HfZrO4 [I-4m2]; r2SCAN meta-GGA; lattice constant a: 3.996 Å; lattice constant c: 10.60 Å; density: 6.550 g/cm³; mean distance to the nearest neighbour: 2.062 Å; shortest distance from Hf to its first shell of neighbours: 2.057 Å
O1-NiO2; HSE06+D3; lattice constant a: 2.761 Å; density: 4.975 g/cm³; mean distance to the nearest neighbour: 1.846 Å
BeCN2 [I-4m2]; HSE06 hybrid DFT; lattice constant a: 2.976 Å; lattice constant c: 8.545 Å; density: 2.152 g/cm³; mean distance to the nearest neighbour: 1.351 Å; shortest distance from Be to its first shell of neighbours: 1.748 Å; longest distance from Be to its first shell of neighbours: 1.748 Å
Pt [Fm-3m]; r2SCAN meta-GGA; lattice constant a: 3.940 Å; density: 21.18 g/cm³; mean distance to the nearest neighbour: 2.786 Å; shortest distance from Pt to its first shell of neighbours: 2.786 Å; longest distance from Pt to its first shell of neighbours: 2.786 Å; vs experiment: a = 3.924 Å (291 K, X-ray diffraction), density = 21.4 g/cm³ (at STP)
Ba2SrV2O8 [R-3m]; HSE06 hybrid DFT; lattice constant a: 5.761 Å; lattice constant c: 20.96 Å; density: 4.898 g/cm³; mean distance to the nearest neighbour: 1.895 Å
Al3BP3As [Pmm2], -1% (001) biaxial strain; r2SCAN meta-GGA; lattice constant a: 3.671 Å; lattice constant b: 7.439 Å; lattice constant c: 5.379 Å; density: 2.935 g/cm³; mean distance to the nearest neighbour: 2.202 Å; shortest distance from B to its first shell of neighbours: 2.009 Å
CdIn2SiO6 [R3], +0.75% (0001) biaxial strain; r2SCAN meta-GGA; lattice constant a: 5.347 Å; lattice constant c: 13.98 Å; density: 6.706 g/cm³; mean distance to the nearest neighbour: 1.919 Å; shortest distance from O to its first shell of neighbours: 1.807 Å; longest distance from O to its first shell of neighbours: 1.845 Å
InSbTe2 [C2/m]; DFT (PBEsol); lattice constant a: 7.668 Å; lattice constant b: 4.429 Å; lattice constant c: 7.673 Å; density: 6.649 g/cm³; mean distance to the nearest neighbour: 3.113 Å; mean distance from Sb to its 6 nearest neighbours: 3.095 Å
Au2InAl3 [P-4m2]; r2SCAN meta-GGA; lattice constant a: 4.324 Å; lattice constant c: 6.233 Å; density: 8.404 g/cm³; mean distance to the nearest neighbour: 2.642 Å
wurtzite-kesterite Cu2ZnSiS4, +1.2% (100) biaxial strain; r2SCAN meta-GGA; lattice constant a: 6.112 Å; lattice constant b: 6.445 Å; lattice constant c: 9.688 Å; density: 3.985 g/cm³; mean distance to the nearest neighbour: 2.208 Å; shortest distance from Cu to its first shell of neighbours: 2.286 Å; vs experiment: Cu2ZnSiS4 (Pc): a = 6.134 Å (synchrotron powder X-ray diffraction, on the paper's own axes); unstrained Cu2ZnSiS4 (orthorhombic wurtz-stannite, Pmn21): density = 3.97 g/cm³ (calculated from X-ray cell)
ZrRh3 [R-3m]; r2SCAN meta-GGA; lattice constant a: 5.558 Å; lattice constant c: 6.804 Å; density: 10.95 g/cm³; mean distance to the nearest neighbour: 2.778 Å; mean distance from Zr to its 12 nearest neighbours: 2.779 Å
Ga2Al3O8 [C2/m], -1% biaxial strain in the (010) plane; r2SCAN meta-GGA; lattice constant a: 9.631 Å; lattice constant b: 5.748 Å; lattice constant c: 4.847 Å; density: 4.643 g/cm³; mean distance to the nearest neighbour: 1.849 Å; shortest distance from Al to its first shell of neighbours: 1.864 Å
CdNbPt2 [P4/mmm]; r2SCAN meta-GGA; lattice constant a: 2.880 Å; lattice constant c: 8.017 Å; density: 14.87 g/cm³; mean distance to the nearest neighbour: 2.818 Å
LiRhF4 [Cmmm], [010] axis strained uniaxially by +1.2%; HSE06 hybrid DFT; lattice constant a: 6.451 Å; lattice constant b: 7.128 Å; lattice constant c: 3.035 Å; density: 4.422 g/cm³; mean distance to the nearest neighbour: 1.970 Å; shortest distance from F to its first shell of neighbours: 1.955 Å
wurtzite ZnSe [P63mc], at 4 GPa; DFT (PBEsol); lattice constant a: 3.906 Å; lattice constant c: 6.430 Å; density: 5.644 g/cm³; mean distance to the nearest neighbour: 2.398 Å; shortest distance from Zn to its first shell of neighbours: 2.398 Å; longest distance from Zn to its first shell of neighbours: 2.400 Å; vs experiment: ZnSe (wurtzite, P63mc) at ambient pressure: a = 4.01, c = 6.54 Å, density = 5.266 g/cm³
ScNi4Cu [F-43m]; r2SCAN meta-GGA; lattice constant a: 6.645 Å; density: 7.771 g/cm³; mean distance to the nearest neighbour: 2.475 Å; shortest distance from Ni to its first shell of neighbours: 2.335 Å; longest distance from Ni to its first shell of neighbours: 2.363 Å